GaRh₆LaGe₃ in #187 by r2SCAN meta-GGA → density 10.01 g/cm³, energy above competing phases 15 meV/atom, cohesive energy 5.40 eV/atom, states at Fermi level 0.40 per eV per atom
Ti₅HfN₆ in #12, (010) face by the study of adsorption in HSE06 (starting from r2SCAN's structures) → adsorption energy of H by HSE06 -0.16 eV, adsorption energy of OH by HSE06 -1.542 eV, adsorption energy of H less that of OH by HSE06 1.38 eV
Pt₃Pd₅ in #166, (101̄1) face by r2SCAN meta-GGA → surface energy 1.63 J/m²
GaSiO3 in P-31m, (2-1-12) surface by r2SCAN meta-GGA → surface energy 1.30 J/m²
ordered CdTe₀.₈₇₅Se₀.₁₂₅ in #216 by a search for surface states (r2SCAN+rVV10) → calculated reach of empty surface states into the gap 0.00 eV, calculated reach of filled surface states into the gap 0.00 eV, calculated part of the gap that surface states fill 0.00 eV
kyawthuite (BiSbO4) in C2/c by DD-RSH-CAM with spin-orbit coupling → calculated excess of the least direct gap over the band gap by DD-RSH-CAM 0.24 eV
smirnite (Bi₂O₅Te), (100) face by r2SCAN meta-GGA → ionization energy 5.73 eV
FeSi4P4 in P1 by r2SCAN+rVV10 → volume 15.8 Å³ per atom
AgHg2BSe4 in I-4 by r2SCAN+rVV10 → share of the equilibrium shape on {001} 0.0 %
FeBi₂O₆ in #136 by r2SCAN+rVV10 → volume 12.9 Å³ per atom
ZnCd₂MgSe₄ in #82, Cu substituting for Cd (Cu_Cd) by r2SCAN+rVV10, against HSE06's band edges → defect's acceptor level, above the valence-band top 1.34 eV, defect's deepest level, from the nearer band edge 0.89 eV
Al₄Fe₈Er in #139 by r2SCAN meta-GGA (remark: 4f moments left out) → largest atomic moment 2.83 μB, magnetisation 1.22 T, size of the spin polarisation at Fermi level 27 %, lead of parallel spins over the best other order 86 meV per magnetic atom
Cd₂GeO₄ in #62 by G0W0@r2SCAN → calculated band gap by G0W0 3.62 eV; vs expt.: band gap 3.15 eV (powder, photoelectrolysis spectra)
AlTa₃ in #63, (221) face by r2SCAN+rVV10 → surface energy 2.78 J/m²
DyCoSi in Pnma by r2SCAN meta-GGA → density 8.37 g/cm³, energy above competing phases 42 meV/atom, states at Fermi level 0.65 per eV per atom
In₂AgSbTe₂ in #119 by HSE06 hybrid DFT → complexity factor of the holes in HSE06 0.6, hole mass in HSE06, in the lightest direction 0.39 mₑ, hole mass in HSE06, in the heaviest direction 0.46 mₑ, least vertical distance from the holes' band to the next, near its edge, in HSE06 0.07 eV, assured complexity factor of the holes in HSE06 0.6, assured density-of-states mass of the holes in HSE06 0.31 mₑ